Simulation summary

We ran rev-vdW-DF2 on tetragonal MgSn2ZnO4 [P4mm] and found that its crystal density is 4.606 g/cm³, its average nearest-neighbor distance is 2.064 angstrom, its lattice parameter a is 3.875 angstrom, its length of lattice vector c is 9.389 angstrom and its ⟨d⟩ from the Mg site to its 4 NNs is 1.997 angstrom.
When TaMoN2 [P-6m2] is calculated with PBEsol, the crystal density is 12.28 g/cm³, the average nearest-neighbor distance is 2.192 angstrom, the lattice parameter a is 2.892 angstrom, the length of lattice vector c is 5.691 angstrom and the ⟨d⟩ from the Mo site to its 6 NNs is 2.191 angstrom.
We ran r²SCAN on cubic AgGa [Pm-3m] and found that its crystal density is 8.472 g/cm³, its average nearest-neighbor distance is 2.828 angstrom, its lattice parameter a is 3.265 angstrom and its ⟨d⟩ from the Ga site to its 8 NNs is 2.828 angstrom. Measurements on it find a = 3.171 Å (diffraction).
We ran LDA on tetragonal Zn2SnSe2Te [I4/mmm] and found that its crystal density is 6.616 g/cm³, its average nearest-neighbor distance is 2.587 angstrom, its lattice parameter a is 4.071 angstrom, its length of lattice vector c is 16.21 angstrom and its ⟨d⟩ from the Zn site to its 6 NNs is 2.801 angstrom.
When orthorhombic TaP2VO10 [Amm2] is calculated with PBEsol, the crystal density is 4.126 g/cm³, the average nearest-neighbor distance is 1.649 angstrom, the lattice parameter a is 6.537 angstrom, the lattice parameter b is 6.735 angstrom, the length of lattice vector c is 8.296 angstrom and the ⟨d⟩ from the P site to its 5 NNs is 1.705 angstrom.
We ran PBEsol on cubic AlF3 [Pm-3m] (-1.5% axial strain in the [001] direction) and found that its crystal density is 3.004 g/cm³, its average nearest-neighbor distance is 1.792 angstrom, its minimum distance from F to its nearest neighbors is 1.777 angstrom, its longest F–X distance (X = first-shell neighbor) is 1.807 angstrom and its ⟨ε⊥⟩ is 0.173 %. Measurements on unstrained AlF3 (R-3c) find a density of 3.07 g/cm³ (288 to 298 K).
We ran PBE on CsCl-type RbBr [Pm-3m] and found that its crystal density is 3.688 g/cm³, its average nearest-neighbor distance is 3.643 angstrom, its lattice parameter a is 4.207 angstrom and its ⟨d⟩ from the Rb site to its 8 NNs is 3.643 angstrom. In experiments on RbBr (face-centred cubic, Fm-3m), the density is 3.35 g/cm³.
When SrAl2HfO6 [R32] is calculated with r²SCAN, the crystal density is 6.803 g/cm³, the average nearest-neighbor distance is 1.953 angstrom, the lattice parameter a is 5.250 angstrom, the length of lattice vector c is 12.76 angstrom and the ⟨d⟩ from the Hf site to its 3 NNs is 2.045 angstrom.
We ran PBE on Lu [P63/mmc] and found that its crystal density is 9.968 g/cm³, its average nearest-neighbor distance is 3.404 angstrom, its lattice parameter a is 3.507 angstrom, its length of lattice vector c is 5.474 angstrom and its ⟨d⟩ from the Lu site to its 12 NNs is 3.456 angstrom. When Lu (P63/mmc) is measured, the density is 9842 kg/m³, or 9.842 g/cm³ (hexagonal) and a = 3.503, c = 5.551 Å (α, hcp).
We ran PBEsol on Fe2CoPd [P-6m2] and found that its crystal density is 9.533 g/cm³, its average nearest-neighbor distance is 2.493 angstrom, its lattice parameter a is 2.596 angstrom, its length of lattice vector c is 8.270 angstrom and its ⟨d⟩ from the Pd site to its 12 NNs is 2.623 angstrom.
When cubic K2CuSbCl6 [Fm-3m] is calculated with r²SCAN, the crystal density is 2.957 g/cm³, the average nearest-neighbor distance is 2.715 angstrom, the lattice parameter a is 10.23 angstrom and the ⟨d⟩ from the Cu site to its 6 NNs is 2.468 angstrom.
We ran PBEsol on ZnN2 [I4/mmm] and found that its crystal density is 3.097 g/cm³, its average nearest-neighbor distance is 1.381 angstrom, its lattice parameter a is 4.635 angstrom, its length of lattice vector c is 4.662 angstrom and its ⟨d⟩ from the Zn site to its 10 NNs is 2.932 angstrom.
We ran PBEsol on B2 MnNi [Pm-3m] and found that its crystal density is 7.981 g/cm³, its average nearest-neighbor distance is 2.486 angstrom, its lattice parameter a is 2.870 angstrom and its ⟨d⟩ from the Ni site to its 8 NNs is 2.486 angstrom. Experiment gives MnNi (Pm-3m) a = 2.97 Å (β, cubic, powder, precipitate isolated from aged Fe-Ni-Mn martensite, X-ray diffraction).
We ran r²SCAN on hexagonal Nb3Se4 [P6_3/m] and found that its crystal density is 6.398 g/cm³, its average nearest-neighbor distance is 2.607 angstrom, its lattice parameter a is 10.13 angstrom, its length of lattice vector c is 3.472 angstrom and its first-shell ⟨d⟩ at the Se site is 2.677 angstrom. As measured, it has a = 10.012, c = 3.471 Å (Nb3Te4 type).
When C15 NbCo2 [Fd-3m] (-2% biaxial strain in the (001) plane) is calculated with PBE, the crystal density is 9.426 g/cm³, the average nearest-neighbor distance is 2.465 angstrom, the minimum distance from Nb to its nearest neighbors is 2.740 angstrom, the longest Nb–X distance (X = first-shell neighbor) is 2.890 angstrom and the relative change in the (001) interplanar spacing is 1.999 %.
When Hg2SeTe [P3m1] is calculated with PBEsol, the crystal density is 7.967 g/cm³, the average nearest-neighbor distance is 2.699 angstrom, the lattice parameter a is 4.470 angstrom, the length of lattice vector c is 7.321 angstrom and the ⟨d⟩ from the Hg site to its 4 NNs is 2.742 angstrom.